Calculated properties

Task: estimate the DFT (r2SCAN) result for Eu₂ZnGe₂OS₆ (P-42₁m).
Answer: net spin moment 1.2 Bohr magnetons per atom

Task: estimate the LAK result for monazite-type SrSeO₄.
Answer: formation enthalpy -1.9 eV atom⁻¹
Measurements on it find a formation enthalpy of -1143 kJ/mol, or -1.974 eV/atom (298 K).

Task: estimate the HSEsol result for α-Ce₃Al.
Answer: average volume per atom 29 Å³ per atom
Experimentally, it has a volume of 29.27 Å³/atom (diffraction).

Q: What does PBEsol, at 300 K with vibrations, on the crystal relaxed again in that give for Ti₂SnC MAX phase?
A: The average volume per atom is 15 Å³ per atom.

Task: estimate the rVV10 result for AgAsSe₂ (R-3m).
Answer: average volume per atom 23 Å³ per atom
When it is measured, the volume is 22.54 Å³/atom (diffraction).

Q: What does r2SCAN+D3 give for blue gold (AuIn₂)?
A: The a is 6.527 angstrom.
Experimentally, it has a = 6.51 Å (CaF2 type).

Q: What does DFT-PBEsol give for Cs2ZnGe3S8 (P21/c) (remark: it relaxed far from the starting structure)?
A: The theoretical band gap is 2.1 eV.
Measurements on Cs2ZnGe3S8 (phase not stated) find a band gap of 3.32 eV.

Task: estimate the MS2 result for spinel CdCr2Se4 (Fd-3m).
Answer: formation enthalpy -0.7 eV atom⁻¹